- orthorhombic Y3NiGe2 [Pnma], (201) face, non-spin-polarized: GGA-PBEsol work function 3.62 eV
- TaNiB2 [Pnma], (201) surface, no spin: r2SCAN meta-GGA work function 4.77 eV
- tetragonal NiIr3Si2 [P-4m2], (112) face, non-spin-polarized: r2SCAN meta-GGA work function 5.10 eV
- orthorhombic Hf2NbSn [Cmcm], (010) face: r2SCAN meta-GGA work function 4.43 eV
- orthorhombic BaZn [Pnma], (101) face: r2SCAN meta-GGA work function 2.01 eV
- hexagonal InTi3N2 [P63/mmc], (10-10) face: r2SCAN meta-GGA work function 3.55 eV
- rhombohedral Ni3C, (01-12) face, non-spin-polarized: r2SCAN meta-GGA work function 4.64 eV
- rhombohedral Zr3O [R-3c], (11-23) face: GGA-PBEsol work function 3.72 eV
- Na7Cd2 [P-3m1], (01-13) surface: r2SCAN+rVV10 work function 2.79 eV
- cubic Pu3Al [Pm-3m], (110) face: r2SCAN meta-GGA work function 3.15 eV
- tetragonal Ti6TaRh5 [P4/mmm], (106) face: r2SCAN meta-GGA work function 4.33 eV
- tetragonal Sr2Sb [I4/mmm], (001) face: r2SCAN+rVV10 work function 1.91 eV
- hexagonal LiMgIn [P63/mmc], (11-24) face: r2SCAN meta-GGA work function 3.63 eV
- monoclinic Pt6Si5 [P21/m], (20-1) face: r2SCAN meta-GGA work function 4.93 eV
- orthorhombic NbW2B4 [Immm], (110) face: r2SCAN meta-GGA work function 4.46 eV
- hexagonal Ca5CuPb3 [P63/mcm], (11-22) face: r2SCAN meta-GGA work function 3.09 eV
- cementite (Fe3C) [Pnma], (121) surface: r2SCAN meta-GGA work function 4.42 eV
- orthorhombic BaCaSn2 [Cmcm], (130) face: r2SCAN meta-GGA work function 2.53 eV
- cubic BiNiTe [P213], (210) face, non-spin-polarized: r2SCAN+rVV10 work function 4.51 eV
- tetragonal Pa2Os [I4/mcm], (101) face: r2SCAN+rVV10 work function 3.52 eV
- monoclinic Ta4C3 [C2/m], (101) face: r2SCAN meta-GGA work function 3.83 eV
- rhombohedral YScO2 [R-3m], (01-12) face: r2SCAN meta-GGA work function 2.34 eV
- orthorhombic MnFeGa [Pnma], (113) face: r2SCAN meta-GGA work function 4.32 eV
- Fe2Ni9Sb [P4/mmm], (001) surface: r2SCAN meta-GGA work function 4.45 eV
- trigonal Zr4N [P-3m1], (01-11) face: r2SCAN meta-GGA work function 3.64 eV
- tetragonal ScMo [P4/nmm], (001) face: r2SCAN meta-GGA work function 2.91 eV
- MnP-type PdGe, (001) face: r2SCAN meta-GGA work function 4.62 eV
- LaMg8Al4 [I4/mmm], (310) surface: r2SCAN meta-GGA work function 3.78 eV
- cubic V3Sn [Pm-3n], (211) face: r2SCAN meta-GGA work function 4.22 eV
- fcc Ir [Fm-3m], (111) face: r2SCAN meta-GGA work function 5.53 eV [expt.: work function 5.76 eV (fcc, (111) face, listed as experimental)]
- TiRhAs [Pnma], (013) surface: r2SCAN meta-GGA work function 4.19 eV
- trigonal Ti2NCl2 [P-3m1], (0001) face: r2SCAN+rVV10 work function 4.36 eV